First-principles data

YCoSb₂ in P4/nmm by HSEsol -> N(E) within ~0.2 eV of EF 0.477 states/eV per atom, spin polarization near the Fermi level -46.47 %, largest local magnetic moment (spin contribution) 1.742 μB
Y3RhIn2Al3 in P-62m, (10-10) surface, 6.2 Å film by optB88-vdW -> WF 3.55 eV
CaMnRhP₂ in I-4m2, (100) slab, 3.9 Å film by HSE06 hybrid DFT -> magnetization M 0.80 μ_B/atom
caesium silver bismuth chloride in I4/m, (100) slab, 7.5 Å film by DFT (PBEsol) -> VBM depth below vacuum 6.19 eV [experiment: Cs2AgBiCl6 (Fm-3m): ionisation energy = 6 eV (film, UPS)]
Co2ZrSi2 in I4/mmm, Mg substituting for Co, 1 in 10 by HISS -> N(E) within ~0.4 eV of EF 0.287 states/eV per atom
CuCo₃Al₂ in P4/mmm by DFT (PBEsol) -> volume per atom 11.1 Å3/atom
Ti2Ni9Sb in P4/mmm, neutral B interstitial, 48-atom cell, from the pure elements by r2SCAN+rVV10 -> defect formation enthalpy ΔHf 0.21 eV
NaAg₂Cl₃ in I4/mmm, (100) slab, 5.8 Å film by DFT (PBEsol) -> VBM depth below vacuum 5.27 eV
BaGaAl in P-6m2, (11-20) surface, 8.9 Å film by MACE-MPA-0 (machine-learned potential) -> surface energy per unit area 0.70 J m⁻²
monoclinic aluminum orthoniobate, ruthenium dopant on a niobium site (RuNb), 1 in 6 by DFT (PBEsol) -> net μ_spin per cell 3 μB, largest local magnetic moment (spin contribution) 1.420 μB
Ba₄ZrRu₃O₁₂ in R-3m by BEEF-vdW -> N(E) within ~0.4 eV of EF 0.409 states/eV per atom, spin polarization near the Fermi level -33.41 %, largest local magnetic moment (spin contribution) 1.057 μB
UIrSi₃ in I4mm, neutral vacant uranium site (VU), 25-atom cell, from the pure elements by MACE-MPA-0 (machine-learned potential) -> defect formation enthalpy ΔHf 2.33 eV
Ca₄PbTe₅ in I4/mmm, (110) slab, 9.5 Å film by vdW-DF3-opt2 -> electron affinity 3.50 eV
TaNiSi in Pnma, (100) slab, 6.2 Å film by r2SCAN meta-GGA -> N(E) within ~0.2 eV of EF 0.872 states/eV per atom
ZrNb₂Si₂C₅ in P3m1, phosphorus dopant on a silicon site (PSi) (site 2 of 2), 1 in 8 by r2SCAN+SOC -> N(E) within ~0.4 eV of EF 0.290 states/eV per atom
dilithium oxide in P4₂/mnm, (110) slab, 9.1 Å film by sX-LDA -> electron affinity 1.08 eV